- AgTiGe in P-62m: PET-OMat-S (machine-learned potential) stiffness matrix element C44 65.79 GPa
- rhombohedral FePd in R-3m: SevenNet-l3i5 (machine-learned potential) stiffness matrix element C44 39.59 GPa
- lithium niobate-type MgTiO3: MACE-MPA-0 (machine-learned potential) stiffness matrix element C44 63.31 GPa, maximum phonon frequency at Γ (simulation cell) 786.6 cm⁻¹, Poisson's ratio ν_H in the Hill approximation 0.290, polycrystalline longitudinal sound velocity 8.244 km/s, polycrystalline shear wave velocity 4.483 km/s, θ_D from elastic constants 677.9 K [expt.: MgTiO3 (R-3): Debye temperature = 687 K (from elastic constants, from the density and sound velocities measured by Liebermann); MgTiO3 (ilmenite structure, R-3): longitudinal speed of sound = 8.38 km/s (polycrystal), transverse speed of sound = 4.49 km/s (polycrystal)]
- trigonal ordered Hg0.5Zn0.5Se0.5S0.5 in P3m1: PET-OMAD-S (machine-learned potential) stiffness matrix element C44 19.11 GPa, Poisson's ratio ν_H in the Hill approximation 0.342, polycrystalline longitudinal sound velocity 3.601 km/s, polycrystalline shear wave velocity 1.766 km/s, θ_D from elastic constants 205.7 K
- tetragonal Li3Cl2Br in I4/mmm: DFT (LDA) stiffness matrix element C44 24.06 GPa, Poisson's ratio ν_H in the Hill approximation 0.211, polycrystalline longitudinal sound velocity 4.996 km/s, polycrystalline shear wave velocity 3.024 km/s, θ_D from elastic constants 388.8 K
- rhombohedral InAlO3 in R3m: MACE-MPA-0 (machine-learned potential) stiffness matrix element C44 102.5 GPa, Poisson's ratio ν_H in the Hill approximation 0.297, polycrystalline longitudinal sound velocity 7.185 km/s, polycrystalline shear wave velocity 3.859 km/s, θ_D from elastic constants 572.9 K
- rhombohedral ScGa2AlO6 in R3: SevenNet-0+D3(BJ) (machine-learned potential) stiffness matrix element C44 78.45 GPa, maximum phonon frequency at Γ (simulation cell) 674.3 cm⁻¹, energy relative to the composition-weighted average of Ga3AlO6 and Sc3AlO6 in their R3 forms 10.27 meV/atom, Poisson's ratio ν_H in the Hill approximation 0.314, polycrystalline longitudinal sound velocity 7.862 km/s, polycrystalline shear wave velocity 4.091 km/s
- tetragonal FeCu3 in P4/mmm: SevenNet-l3i5 (machine-learned potential) stiffness matrix element C44 72.03 GPa, Poisson's ratio ν_H in the Hill approximation 0.384, polycrystalline longitudinal sound velocity 5.385 km/s, polycrystalline shear wave velocity 2.340 km/s, θ_D from elastic constants 344.1 K
- trigonal InGaNAs in P3m1: MACE-MPA-0 (machine-learned potential) stiffness matrix element C44 24.33 GPa
- trigonal Ag9In2Sn in P-3m1: MACE-MPA-0 (machine-learned potential) stiffness matrix element C44 15.40 GPa, Poisson's ratio ν_H in the Hill approximation 0.381
- tetragonal CoNi2Cu in P4mm: PET-OMat-S (machine-learned potential) stiffness matrix element C44 115.9 GPa, Poisson's ratio ν_H in the Hill approximation 0.310, polycrystalline longitudinal sound velocity 5.668 km/s, polycrystalline shear wave velocity 2.974 km/s, θ_D from elastic constants 444.9 K
- trigonal MnCoSeTe in P3m1: MACE-MPA-0 (machine-learned potential) stiffness matrix element C44 34.47 GPa, Poisson's ratio ν_H in the Hill approximation 0.309, polycrystalline longitudinal sound velocity 3.744 km/s, polycrystalline shear wave velocity 1.968 km/s, θ_D from elastic constants 247.0 K